DFT results

Formula & Space group & Case & Functional & Remark & Result & expt. \\
\hline
RuBi2TiO6 & R3 & - & GGA-PBEsol & - & crystal density 9.297 g cm⁻³; ⟨dNN⟩ 2.055 angstrom; lattice constant a 5.714 angstrom; unit cell dimension c 12.56 angstrom; average nearest-neighbor distance at the 6-coordinate Ru site 2.075 angstrom & - \\
Al4Ni5Ti3 & Pmm2 & - & GGA-PBEsol & - & crystal density 5.800 g cm⁻³; ⟨dNN⟩ 2.514 angstrom; lattice constant a 3.090 angstrom; unit cell dimension b 4.051 angstrom; unit cell dimension c 12.47 angstrom; mean first-shell distance ⟨R⟩ for the Ni site 2.668 angstrom & - \\
Sn2BiGaSe2S3 & Cm & - & GGA-PBEsol & - & crystal density 5.575 g cm⁻³; ⟨dNN⟩ 2.504 angstrom; lattice constant a 12.52 angstrom; unit cell dimension b 5.727 angstrom; unit cell dimension c 8.933 angstrom; conventional-cell β 134.2 deg & - \\
Ni4FePt & Pmmm & - & GGA-PBEsol & - & crystal density 11.79 g cm⁻³; ⟨dNN⟩ 2.456 angstrom; lattice constant a 2.571 angstrom; unit cell dimension b 3.502 angstrom; unit cell dimension c 7.599 angstrom; average nearest-neighbor distance at the 12-coordinate Pt site 2.569 angstrom & - \\
Al2PoTe2 & Imm2 & - & HSE & - & crystal density 5.156 g cm⁻³; ⟨dNN⟩ 2.647 angstrom; lattice constant a 4.201 angstrom; unit cell dimension b 12.86 angstrom; unit cell dimension c 6.176 angstrom; average nearest-neighbor distance at the 2-coordinate Po site 2.635 angstrom & - \\
BaCs2Ge2Te4 & C2/m & - & HSE & - & crystal density 4.818 g cm⁻³; ⟨dNN⟩ 3.070 angstrom; lattice constant a 19.39 angstrom; unit cell dimension b 4.397 angstrom; unit cell dimension c 9.668 angstrom; conventional-cell β 117.7 deg & - \\
C15 Co2Ta & Fd-3m & - & r²SCAN & - & crystal density 12.88 g cm⁻³; ⟨dNN⟩ 2.525 angstrom; lattice constant a 6.754 angstrom; average nearest-neighbor distance at the 6-coordinate Co site 2.388 angstrom & a = 6.71 Å (diffraction); Co2Ta (α, MgZn2 type, P63/mmc): density 12.73 g/cm³ (X-ray density, X-ray diffraction) \\
Mn4CaBaP4 & Pm & - & GGA-PBEsol & doubtful & crystal density 5.182 g cm⁻³; ⟨dNN⟩ 2.408 angstrom; lattice constant a 6.680 angstrom; unit cell dimension b 3.523 angstrom; unit cell dimension c 7.110 angstrom; conventional-cell β 93.93 deg & - \\
LuOF & R-3m & - & GGA-PBEsol & - & crystal density 9.424 g cm⁻³; ⟨dNN⟩ 2.269 angstrom; lattice constant a 3.716 angstrom; unit cell dimension c 18.56 angstrom; average nearest-neighbor distance at the 8-coordinate Lu site 2.300 angstrom & a = 3.718, c = 18.52 Å (rhombohedral, hexagonal axes) \\
cubic perovskite TiBaO3 & - & - & r²SCAN & - & crystal density 6.059 g cm⁻³; ⟨dNN⟩ 2.165 angstrom; lattice constant a 3.998 angstrom; average nearest-neighbor distance at the 12-coordinate Ba site 2.827 angstrom & density 6.017 g/cm³ (cubic, above 393 K), a = 4.082 Å (diffraction) \\
Bi2Ag2CuFr3 & P-1 & P-1 atomic arrangement with 67% mixed pairs & GGA-PBEsol & - & crystal density 7.567 g cm⁻³; ⟨dNN⟩ 3.134 angstrom & - \\
RbYBiH & R3m & - & r²SCAN & - & crystal density 4.243 g cm⁻³; ⟨dNN⟩ 2.581 angstrom; lattice constant a 4.967 angstrom; unit cell dimension c 21.12 angstrom; mean first-shell distance ⟨R⟩ for the Y site 2.081 angstrom & - \\
Cr6ZrHfN8 & Fmmm & - & r²SCAN & not the ground state & crystal density 7.288 g cm⁻³; ⟨dNN⟩ 2.107 angstrom; lattice constant a 6.116 angstrom; unit cell dimension b 8.614 angstrom; unit cell dimension c 12.00 angstrom; average nearest-neighbor distance at the 6-coordinate Cr site 2.134 angstrom & - \\
Ga3Ni12Ir & P4/mmm & - & r²SCAN & - & crystal density 10.23 g cm⁻³; ⟨dNN⟩ 2.495 angstrom; lattice constant a 3.562 angstrom; unit cell dimension c 14.14 angstrom; average nearest-neighbor distance at the 12-coordinate Ir site 2.526 angstrom & - \\
BiKSTe & P2_1/m & - & HSE & - & crystal density 5.292 g cm⁻³; ⟨dNN⟩ 2.957 angstrom & - \\
Al4CuCo2Mo & R-3m & - & r²SCAN & - & crystal density 6.292 g cm⁻³; ⟨dNN⟩ 2.498 angstrom; lattice constant a 4.153 angstrom; unit cell dimension c 20.43 angstrom; average nearest-neighbor distance at the 8-coordinate Mo site 2.571 angstrom & - \\